{"formula": "Au2AgSn", "sg": "Cmcm", "case": "(001) face, 7.4 Å thick film", "xc": "PET-OMAD-S (machine-learned potential)", "surface energy [J/m^2]": 0.61}
{"formula": "LaMn2Si2", "sg": "I4/mmm", "case": "As atom occupying a Si lattice site, 1 out of 10", "xc": "DFT-PBE", "lattice parameter along the a axis [Å]": 4.004, "unit cell dimension c [Å]": 10.71, "average nearest-neighbor distance at the 4-coordinate dopant site [Å]": 2.421, "ΔV_atom/V_atom [%]": 0.338}
{"formula": "TiSi", "case": "film, in (100) orientation,, about 10 Å thick, with vanadium in place of the outermost silicon", "xc": "PW91", "calculated band-gap energy [eV]": 0.00}
{"formula": "GaAl2BAs4", "sg": "Cm", "case": "neutral Al vacancy (site 2 of 2), 32-atom supercell, elemental reference states", "xc": "PET-OMat-S (machine-learned potential)", "formation enthalpy [eV]": 2.81}
{"formula": "CoFe", "sg": "R-3m", "case": "(11-20) face, 8.9 Å thick film", "xc": "DFT-PBE", "work function Φ [eV]": 4.19}
{"formula": "TiSeTe", "sg": "P3m1", "case": "sheet, 2 layers", "xc": "PBE+D3(BJ)", "remark": "doubtful", "work function Φ [eV]": 4.76}
{"formula": "α-Cr", "case": "(001) face, 9.9 Å thick film", "xc": "rev-vdW-DF2", "remark": "doubtful", "N(E) within ~0.2 eV of E_F [states/eV per atom]": 1.267}
{"formula": "TiTaSi4", "sg": "P21/m", "case": "Bi substituting for Si (site 2 of 4), 12.5% Bi", "xc": "DFT-PBE", "N(E) within ~0.4 eV of E_F [states/eV per atom]": 0.481}
{"formula": "Sn3S2Se4", "sg": "Cm", "case": "nanosheet, number of layers: 1", "xc": "PBE+D3(BJ)", "E_form [eV atom⁻¹]": -0.34}
{"formula": "kyanite (Al2SiO5)", "sg": "P-1", "case": "Pb atom occupying an Al lattice site (site 3 of 4), 1 out of 8", "xc": "DFT (LDA)", "calculated largest gap near E_F [eV]": 3.079, "calculated E_gap (HOMO-LUMO) [eV]": 0.000, "lab value": "undoped Al2SiO5 (kyanite, P-1): band gap 9.4 eV (300 K, normal-incidence specular reflectance)"}
{"formula": "BiSbSTe2", "sg": "R3m", "case": "Cd atom occupying a Sb lattice site, 1 out of 7", "xc": "PBE+D3(BJ)", "substitution energy [eV]": 0.16}
{"formula": "CuAlNCl", "sg": "P3m1", "case": "(11-20) face, 8.1 Å thick film", "xc": "PBE+D3", "remark": "doubtful: it includes the strain energy of another functional's geometry", "surface energy [J/m^2]": 1.23}
{"formula": "K3NbO8", "sg": "I-42m", "case": "N substituting for O (3-fold site), 1 in 16", "xc": "optB86b-vdW", "remark": "doubtful: it includes the strain energy of another functional's geometry", "substitution energy [eV]": 2.77}
{"formula": "ordered NiGe0.5Si0.5", "sg": "P2_1/m", "case": "(010) face, 10.1 Å thick film", "xc": "DFT-PBE", "N(E) within ~0.2 eV of E_F [states/eV per atom]": 0.393}
{"formula": "Al12P9SbAs2", "sg": "Cm", "xc": "mBJ", "remark": "doubtful", "average electron effective mass [m₀]": 0.37}
{"formula": "Cd2ZnO3", "sg": "P-3m1", "xc": "DFT-PBEsol", "lattice parameter along the a axis [Å]": 3.210, "unit cell dimension c [Å]": 7.969, "calculated density [g cm⁻³]": 7.896, "avg. NN distance r_NN [Å]": 2.252, "mean nearest-neighbour (NN) distance of cadmium for a coordination number of 6 [Å]": 2.336}
{"formula": "TiSiO4", "sg": "Cmmm", "xc": "DFT-PBE", "remark": "doubtful", "lowest zone-center optical phonon frequency (negative if imaginary) [cm-1]": 25.82, "average high-frequency dielectric constant": 5.748, "orientationally averaged refractive index in the long-wavelength limit": 2.398}
{"formula": "diamond cubic Si", "sg": "Fd-3m", "xc": "DFT-PBEsol", "G_H [GPa]": 61.22, "isotropic Young's modulus in the Voigt–Reuss–Hill (VRH) scheme [GPa]": 150.8, "elastic modulus C11 [GPa]": 156.2, "elastic modulus C12 [GPa]": 62.38, "elastic modulus C44 [GPa]": 73.18, "Poisson's ratio from the Hill-averaged bulk and shear moduli": 0.232, "lab value": "shear modulus 66.5 GPa, Young's modulus 170 GPa (single crystal, bulk value), C11 167.4 GPa (single crystal, 298 K), C12 64 GPa (cubic, single crystal, 298 K, adiabatic), C44 80 GPa (cubic, single crystal, 298 K, adiabatic), Poisson's ratio 0.28 (298 K)"}
{"formula": "Tl2ZnI2Cl2", "sg": "P21", "xc": "DFT-PBE", "E_form [eV atom⁻¹]": -0.95}
{"formula": "Ca2NCl", "sg": "R-3m", "case": "Si atom occupying a N lattice site, 1 out of 7", "xc": "DFT-PBEsol", "lattice parameter along the a axis [Å]": 3.694, "unit cell dimension c [Å]": 19.81, "average nearest-neighbor distance at the 6-coordinate dopant site [Å]": 2.737, "ΔV_atom/V_atom [%]": 5.721}
{"formula": "LiZnP", "sg": "F-43m", "case": "Mg substituting for Li, 1 in 16", "xc": "DFT (LDA)", "calculated largest gap near E_F [eV]": 1.099, "calculated E_gap (HOMO-LUMO) [eV]": 0.000, "lab value": "undoped LiZnP (F-43m): band gap 2.04 eV (optical measurement at room temperature)"}
{"formula": "Co2Ni2CuPd3", "sg": "Pmm2", "xc": "SevenNet-l3i5 (machine-learned potential)", "average volume per atom [A^3/atom]": 12.7}
{"formula": "fcc Yb", "sg": "Fm-3m", "case": "(001) surface, 10.7 Å film", "xc": "DFT-r2SCAN", "avg. NN distance r_NN [Å]": 3.799, "slab thickness d between the centres of the outermost atoms [Å]": 8.137, "smallest interatomic separation [Å]": 3.799}
{"formula": "CuO", "case": "(101) film, about 8 Å thick, with S for the outermost O", "xc": "DFT-PBEsol", "N(E) within ~0.2 eV of E_F [states/eV per atom]": 0.457, "spin polarization ratio near the Fermi energy [%]": 3.38, "highest spin moment of any atom [μB]": 0.291}